* As2 Mn1 O4 (P21, No. 4): r2SCAN+U net magnetic moment μ 0.0 μ_B/atom
* As1 Cu1 K2 (Cmcm, No. 63): HSE06 atomic volume 28 A^3/atom
* silver(I) bromide (AgBr) (P42/mmc, No. 131): HSE06 calculated band-gap energy 1.5 eV; vs measured: AgBr (Fm-3m): band gap 2.69 eV (4.2 K, optical absorption)
* CaCO3 (P212121): an optimally tuned hybrid calculated band-gap energy 9.7 eV
* Na3 Ni1 O3 (Cmc21, No. 36), transition: Néel: r2SCAN fit to orders, mean field mean-field T_N from exchange constants fitted to magnetic orderings 474 K
* dicobalt phosphide (Co2P) (Amm2, No. 38): r2SCAN E_f -0.4 eV/atom; vs measured: Co2P (anti-PbCl2 type, Pnma): formation enthalpy -179.9 kJ/mol (from red phosphorus)
* Ge1 Li1 (I41/a, No. 88): r2SCAN net magnetic moment μ 0.0 μ_B/atom
* Li2BC3N3 (Pmmn): r2SCAN atomic volume 15 A^3/atom